When orthorhombic MgSiN2 in Pna21 is calculated with r²SCAN (remark: without LO-TO splitting), the highest phonon wavenumber at q = 0 (without LO–TO splitting) is 968 cm^-1. Experiment gives it a highest zone-centre phonon of 1026 cm⁻¹ (wurtzite-derived orthorhombic, powder, Raman).

When alpha-HgI₂ in P4₂/nmc is calculated with the Wannier-Mott model (on r²SCAN's masses and permittivity), the exciton radius in the hydrogenic Wannier-Mott model is 21.6 angstrom and the excitonic binding energy E_B from the Mott–Wannier model is 0.058 eV.

When Zr₃Sc₂S₇ in C2/m (wavelength: 633, thickness: 200) is calculated with PBEsol, for the best-conducting or the mean polarisation (remark: above a zero of ε1 at 1.69 eV that is too damped to count), the ħω_p of the lowest plasmon (most conductive polarisation or polarisation average) is 19.51 eV.

When Nb₄TaHf in P2/m is calculated with PBEsol with the coupling to phonons, the Sommerfeld coefficient is 40.44 mJ/(mol K²).